{"formula": "BaCo2(PO4)2", "sg": "P-3", "xc": "HSE06", "computed lowest direct bandgap [eV]": 5.14}
{"formula": "Ra2PoBr2", "sg": "P-3m1", "xc": "HSE06", "computed lowest direct bandgap [eV]": 3.13, "bandgap calculated with spin–orbit coupling (SOC) [eV]": 2.45, "computed SOC-corrected minimum direct gap [eV]": 2.45}
{"formula": "CsPbBr3", "sg": "P4/mbm", "xc": "r2SCAN+rVV10", "computed lowest direct bandgap [eV]": 2.09, "bandgap calculated with spin–orbit coupling (SOC) [eV]": 1.08}
{"formula": "KBa2InI6", "sg": "R3", "xc": "r2SCAN+rVV10", "computed lowest direct bandgap [eV]": 3.54, "bandgap calculated with spin–orbit coupling (SOC) [eV]": 3.48}
{"formula": "Na2CaCeTe4", "sg": "P2/m", "xc": "r2SCAN+rVV10", "computed lowest direct bandgap [eV]": 0.63, "bandgap calculated with spin–orbit coupling (SOC) [eV]": 0.41}
{"formula": "potassium aluminum hydroxycarbonate", "sg": "Cmcm", "xc": "HSE06", "computed lowest direct bandgap [eV]": 7.22, "bandgap calculated with spin–orbit coupling (SOC) [eV]": 7.22}
{"formula": "calcium tantalum oxynitride", "sg": "I4/mcm", "experimental value": "CaTaO2N (orthorhombic perovskite, Pnma): band gap 2.4 eV (powder, diffuse reflectance); CaTaO2N (perovskite, Pnma): band gap 2.4 eV", "xc": "HSE06", "computed lowest direct bandgap [eV]": 2.47, "bandgap calculated with spin–orbit coupling (SOC) [eV]": 2.33, "computed SOC-corrected minimum direct gap [eV]": 2.36}
{"formula": "BaAu(SeO3)2", "sg": "C2/c", "xc": "HSE06", "computed lowest direct bandgap [eV]": 2.36, "bandgap calculated with spin–orbit coupling (SOC) [eV]": 2.29}
{"formula": "Pa2SCl8", "sg": "C2/m", "xc": "HSE06", "computed lowest direct bandgap [eV]": 2.66, "bandgap calculated with spin–orbit coupling (SOC) [eV]": 2.45, "computed SOC-corrected minimum direct gap [eV]": 2.47}
{"formula": "Na6RhF12", "sg": "P-1", "xc": "HSE06", "computed lowest direct bandgap [eV]": 0.77}
{"formula": "Pd2US4", "sg": "I4_1/a", "xc": "HSE06", "computed lowest direct bandgap [eV]": 1.57}
{"formula": "Li2CaAt4", "sg": "C2/m", "xc": "HSE06", "computed lowest direct bandgap [eV]": 3.58, "bandgap calculated with spin–orbit coupling (SOC) [eV]": 2.62, "computed SOC-corrected minimum direct gap [eV]": 2.62}
{"formula": "RbLiCN2", "sg": "P2/c", "xc": "HSE06", "computed lowest direct bandgap [eV]": 5.07, "bandgap calculated with spin–orbit coupling (SOC) [eV]": 4.57}
{"formula": "CsCoPdF6", "sg": "Imma", "xc": "HSE06", "computed lowest direct bandgap [eV]": 1.94}
{"formula": "stannous selenide", "sg": "Cmcm", "experimental value": "SnSe (Pnma): band gap 0.91 eV (300 K, optical absorption edge); SnSe (orthorhombic, Pnma): smallest direct gap 1.2 eV (300 K)", "xc": "HSE06", "computed lowest direct bandgap [eV]": 1.32, "bandgap calculated with spin–orbit coupling (SOC) [eV]": 0.76, "computed SOC-corrected minimum direct gap [eV]": 1.28}
{"formula": "FeMoO4F", "sg": "C2/c", "xc": "HSE06", "computed lowest direct bandgap [eV]": 3.91}
{"formula": "Sm7VO4Se8", "sg": "Pbam", "xc": "HSE06", "remark": "4f levels left out", "computed lowest direct bandgap [eV]": 2.30}
{"formula": "CaLa2ThN4", "sg": "I4/mmm", "xc": "HSE06", "computed lowest direct bandgap [eV]": 1.16, "bandgap calculated with spin–orbit coupling (SOC) [eV]": 0.79, "computed SOC-corrected minimum direct gap [eV]": 0.87}
{"formula": "Mg3CrN3", "sg": "P6_3/mmc", "xc": "HSE06", "computed lowest direct bandgap [eV]": 1.64}
{"formula": "FrLiCdPo2", "sg": "I-4m2", "xc": "HSE06", "computed lowest direct bandgap [eV]": 1.31, "bandgap calculated with spin–orbit coupling (SOC) [eV]": 0.50, "computed SOC-corrected minimum direct gap [eV]": 0.50}
{"formula": "CsCuF3", "sg": "I4/mcm", "xc": "r2SCAN", "computed lowest direct bandgap [eV]": 1.97}
{"formula": "Pr3Si2S8Br", "sg": "C2/c", "xc": "HSE06", "remark": "4f levels left out", "computed lowest direct bandgap [eV]": 3.70}
{"formula": "SnWF6", "sg": "C2/c", "xc": "HSE06", "computed lowest direct bandgap [eV]": 2.07}
{"formula": "AgCuF3", "sg": "P2_1/c", "xc": "HSE06", "computed lowest direct bandgap [eV]": 3.33}
{"formula": "Dy3BiO7", "sg": "Cmcm", "xc": "HSE06", "remark": "4f levels left out", "computed lowest direct bandgap [eV]": 3.02, "bandgap calculated with spin–orbit coupling (SOC) [eV]": 2.76, "computed SOC-corrected minimum direct gap [eV]": 3.04}
{"formula": "VRhSn", "sg": "F-43m", "xc": "HSE06", "computed lowest direct bandgap [eV]": 1.67, "bandgap calculated with spin–orbit coupling (SOC) [eV]": 1.28, "computed SOC-corrected minimum direct gap [eV]": 1.53}
{"formula": "Li4InSbO6", "sg": "C2", "xc": "HSE06", "computed lowest direct bandgap [eV]": 5.05, "bandgap calculated with spin–orbit coupling (SOC) [eV]": 4.85, "computed SOC-corrected minimum direct gap [eV]": 5.05}
{"formula": "Cs2LiErBr6", "sg": "R-3m", "xc": "HSE06", "remark": "4f levels left out", "computed lowest direct bandgap [eV]": 5.47}
{"formula": "SrMoO4", "sg": "C2/m", "xc": "HSE06", "computed lowest direct bandgap [eV]": 5.64, "bandgap calculated with spin–orbit coupling (SOC) [eV]": 5.64}
{"formula": "Cu2Br3Cl", "sg": "C2/m", "xc": "r2SCAN+U+rVV10", "computed lowest direct bandgap [eV]": 1.00}
{"formula": "C5H6ClN3O3", "sg": "P2_1/c", "xc": "HSE06", "computed lowest direct bandgap [eV]": 3.76, "bandgap calculated with spin–orbit coupling (SOC) [eV]": 3.69}
{"formula": "FrCoVF6", "sg": "C2/m", "xc": "HSE06", "computed lowest direct bandgap [eV]": 3.42, "bandgap calculated with spin–orbit coupling (SOC) [eV]": 3.42}